Calculated properties

crystal  symmetry  system  measured  functional  result
Zr2ZnN  P63/mmc  -  -  DFT-PBEsol  shear modulus 79 GPa; modulus of elasticity 198 GPa
chalcopyrite MgSiAs₂  I4̄2d  -  band gap 1.83 eV, optical gap 1.83 eV (at an unstated temperature)  r2SCANh  theoretical E_g^dir 1.95 eV; theoretical electronic band gap E_g with SOC included 1.91 eV; ρ_calc 3.61 g cm⁻³; energy above the convex hull of competing phases -23 meV per atom
LiSr₄In₃  R3̄m  (011̄8) surface  -  r2SCAN+rVV10  work function 3.11 eV
Al₂(C₈H₂₂N₂)(PO₄)₂F₂  P1̄  -  -  r2SCAN+D4  compression modulus 18 GPa